Computed values

Crystal, Space group, Functional, net magnetization [μB per atom], experiment
KTh2Te6, Amm2, PBE, 0.00, -
TlBe₂F₅, "P321, no. 150", r2SCAN, 0.00, -
Cs₂Cd₂O₃, "P2₁/m, no. 11", r2SCAN+rVV10, 0.00, -
CaZnSi, "P6₃/mmc, no. 194", r2SCAN, 0.00, -
rock-salt NiH, -, r2SCAN, 0.00, -
Ca4Al6O12S, I-43m, r2SCAN, 0.00, -
KBa₂VO₅, "Cc, no. 9", r2SCAN, 0.00, -
SrAlSi, "P6̄m2, no. 187", r2SCAN+rVV10, 0.00, -
LaCuAs2, I4/mmm, r2SCAN, 0.00, -
Hf₃Mo₂C₄, "C2/m, no. 12", PBEsol, 0.00, -
LaLuSe₃, "Cmcm, no. 63", r2SCAN+rVV10, 0.00, -
hexagonal Fe₂P, -, r2SCAN, 1.04, "saturation moment per atom 0.9567 μB (hexagonal Fe2P type, magnetisation)"
Y₂MgCu₂, "P4/mbm, no. 127", r2SCAN, 0.00, -
ZrGa₃, "Pm3̄m, no. 221", r2SCAN, 0.00, -
Zr₂N₂S, "P3̄m1, no. 164", r2SCAN, 0.00, -
CsLaRu₄As₄, "P4/mmm, no. 123", PBE, 0.00, -